Calculations on ordered CsK0.5Rb0.5Se0.75S0.25 (Fmm2) with HSE yield a calculated band gap E_g of 2.63 eV.

Calculations on intermetallic HfVW2 (Cmmm) with r²SCAN yield a calculated band gap E_g of 0.00 eV.

Calculations on the zirconium tantalum carbide Zr3TaC (Pm-3m) with GGA-PBEsol yield a calculated band gap E_g of 0.00 eV.

Calculations on the cesium lanthanum silver bromide Cs2LaAgBr6 (Fm-3m) with WC yield a calculated band gap E_g of 3.15 eV.

With DFT-LDA, we obtain for PtAl (P4/nmm) a calculated band gap E_g of 0.00 eV. When PtAl (cubic chiral B20 (FeSi type), P213) is measured, the band gap is 0 eV (metallic, no gap).

With HSEsol, we obtain for GeSi7 (P-4m2) (-1.5% uniaxial strain along [001]) a calculated band gap E_g of 0.81 eV.

With DD-r²SCANH, we obtain for RbPbSbBr2Cl4 (C2) a calculated band gap E_g of 4.88 eV.

With optB88-vdW, we obtain for intermetallic TiAu4Ag (C2/m) (on the lattice of HfAu4Ag) a calculated band gap E_g of 0.00 eV.

With HSE, we obtain for GdSeF (P4/nmm) a calculated band gap E_g of 1.50 eV.

Calculations on intermetallic AgAl7 (P2/m) with HSEsol+SOC yield a calculated band gap E_g of 0.00 eV.

With GGA-PBEsol, we obtain for TiMnRhPb (F-43m) a calculated band gap E_g of 0.00 eV.

Calculations on CaSnF6 (Fm-3m) with HSE yield a calculated band gap E_g of 8.10 eV.

With SCAN, we obtain for In2NAs (P-4m2) (-2.4% biaxial strain in the (001) plane) a calculated band gap E_g of 0.00 eV.

With DD-RSH-CAM, we obtain for the strontium tin oxide Sr2SnO4 (Cmce) (-1% biaxial strain in the (100) plane) a calculated band gap E_g of 6.40 eV. In experiments on unstrained Sr2SnO4 (Cmce), the optical gap is 4.6 eV (roughly, at an unstated temperature, by optical absorption).

Calculations on MoSnSSe3 (P3m1) with rVV10 yield a calculated band gap E_g of 0.00 eV.

With r²SCAN+rVV10, we obtain for the titanium iridium silicide TiIrSi (P-62m) a calculated band gap E_g of 0.00 eV.

With rVV10, we obtain for ferroelectric orthorhombic ZrO2 a calculated band gap E_g of 3.88 eV. Experiment gives ZrO2 (P21/c) a band gap of 5.5 eV.

With GGA-PBEsol, we obtain for Sc3Pd2Zn3Si (P-62m) a calculated band gap E_g of 0.00 eV.

Calculations on the cesium potassium gold chloride CsKAuCl (R3m) with DD-r²SCANH yield a calculated band gap E_g of 4.47 eV.

With HSE, we obtain for the strontium palladium tin silicide SrPdSn2Si (I4mm) a calculated band gap E_g of 0.00 eV.

Calculations on tulameenite (FePt2Cu) with HSE yield a calculated band gap E_g of 0.00 eV.

Calculations on CdCuTeF (P4/nmm) with HSE yield a calculated band gap E_g of 0.00 eV.

With LDA+U, we obtain for ZnAlInTiO6 (R3) a calculated band gap E_g of 3.16 eV.

Calculations on the lanthanum iridium gallium antimonide La2IrGaSb (P4/mmm) with HISS yield a calculated band gap E_g of 0.00 eV.

With HSE, we obtain for the barium selenide BaSe2 (C2/c) a calculated band gap E_g of 1.67 eV.

Calculations on HfTaAl4 (F-43m) (on the lattice of HfZrAl4) with HSE yield a calculated band gap E_g of 0.00 eV.

Calculations on TaW6 (R-3m) with HSE12s yield a calculated band gap E_g of 0.00 eV.

With r²SCAN, we obtain for Ga4BiAs3 (P-43m) a calculated band gap E_g of 0.00 eV.

With M05-2X, we obtain for KLi2PO3S (Cm) a calculated band gap E_g of 8.65 eV.

Calculations on LiCa2AsO (P4/mmm) (on the lattice of LiCa2PO) with r²SCAN50 yield a calculated band gap E_g of 3.21 eV.

With B1WC, we obtain for Nb2RuNiSn2 (I-42d) a calculated band gap E_g of 0.86 eV.

Calculations on the yttrium cobalt germanide YCo2Ge2 (I4/mmm) with HSE yield a calculated band gap E_g of 0.00 eV.